{"compound": "LaPdAl5", "space_group": "P4/mmm", "method": "PET-OMat-S (machine-learned potential)", "cell volume per atom [Å³ per atom]": 19.8}
{"compound": "Al3Mo5", "space_group": "Imm2", "method": "PET-OMAD-S (machine-learned potential)", "cell volume per atom [Å³ per atom]": 15.0}
{"compound": "AlGa7N8", "space_group": "Cm", "method": "CHGNet 0.3.0 (machine-learned potential)", "cell volume per atom [Å³ per atom]": 11.6}
{"compound": "Li2RbSbCl6", "space_group": "R-3", "method": "PBEsol", "cell volume per atom [Å³ per atom]": 28.6}
{"compound": "C7H12Cl6N6O6", "space_group": "C2", "method": "HSE06+D3(BJ)", "cell volume per atom [Å³ per atom]": 12.0, "lab value": "volume = 12.30 Å³/atom (295 K, diffraction)"}
{"compound": "Rb2Tl2TeSe", "space_group": "C2/c", "method": "PBEsol", "cell volume per atom [Å³ per atom]": 40.5}
{"compound": "Mn3S2Te", "space_group": "P6_3mc", "method": "r²SCAN", "cell volume per atom [Å³ per atom]": 25.4}
{"compound": "ε-iron monosilicide", "space_group": "P2_13", "system": "-1.5% biaxial strain in the (110) plane", "method": "HSE06", "cell volume per atom [Å³ per atom]": 10.3}
{"compound": "akimotoite (magnesium metasilicate)", "system": "-4.5% uniaxial strain along [1-100]", "method": "r²SCAN", "cell volume per atom [Å³ per atom]": 8.5, "lab value": "unstrained MgSiO3 (R-3): volume = 8.75 Å³/atom (diffraction)"}
{"compound": "Au4SnSb", "space_group": "P4mm", "method": "SevenNet-l3i5 (machine-learned potential)", "remark": "doubtful: it relaxed to a cell whose proportions differ from the given one's by over 8%", "cell volume per atom [Å³ per atom]": 21.3}
{"compound": "BiSc2Sb", "space_group": "P3m1", "system": "P3m1 order with 12% unlike pairs", "method": "PBEsol", "cell volume per atom [Å³ per atom]": 25.6}
{"compound": "Al5Ni2RhCo2", "space_group": "Amm2", "system": "-0.5% biaxial strain in the (010) plane", "method": "PBEsol", "cell volume per atom [Å³ per atom]": 11.8}
{"compound": "Ti5Ta", "space_group": "P-62m", "system": "-1.2% uniaxial strain along [0001]", "method": "r2SCAN+SOC", "cell volume per atom [Å³ per atom]": 17.4}
{"compound": "Mg4Ba4AsP3O2", "space_group": "Amm2", "system": "-4.5% biaxial strain in the (010) plane", "method": "HSE06", "cell volume per atom [Å³ per atom]": 20.7}
{"compound": "NiAs-type AlAs", "space_group": "P63/mmc", "system": "+1% uniaxial strain along [0001]", "method": "PBEsol", "cell volume per atom [Å³ per atom]": 18.1, "lab value": "unstrained AlAs (F-43m): volume = 22.67 Å³/atom (diffraction)"}
{"compound": "Sn2ZrSe6", "space_group": "P-31c", "method": "rev-vdW-DF2", "cell volume per atom [Å³ per atom]": 26.3}
{"compound": "C4H5N3O5", "space_group": "P-1", "system": "-2.4% biaxial strain in the (001) plane", "method": "r2SCAN+D4", "cell volume per atom [Å³ per atom]": 9.2, "lab value": "unstrained C4H5N3O5 (P-1): volume = 9.84 Å³/atom (170 K, diffraction)"}
{"compound": "Pt2Mn", "space_group": "I4_1/amd", "method": "PBEsol", "cell volume per atom [Å³ per atom]": 14.3}
{"compound": "Mn3Fe7", "space_group": "P3m1", "method": "PBEsol", "cell volume per atom [Å³ per atom]": 9.9}
{"compound": "Xe (xenon)", "space_group": "P6_3/mmc", "system": "at 4 GPa", "method": "r2SCAN+D3(BJ)", "cell volume per atom [Å³ per atom]": 42.1}
{"compound": "Ag3Pt", "space_group": "I4/mmm", "method": "PET-OMAD-S (machine-learned potential)", "cell volume per atom [Å³ per atom]": 16.1}
{"compound": "CdSnO3", "space_group": "Pnma", "method": "PBEsol", "cell volume per atom [Å³ per atom]": 12.2}
{"compound": "CaC4O4", "space_group": "I41/amd", "system": "-1.6% uniaxial strain along [100]", "method": "HSE06", "cell volume per atom [Å³ per atom]": 13.5}
{"compound": "Cu5AuAg2", "space_group": "Imma", "method": "MACE-MPA-0 (machine-learned potential)", "cell volume per atom [Å³ per atom]": 14.3}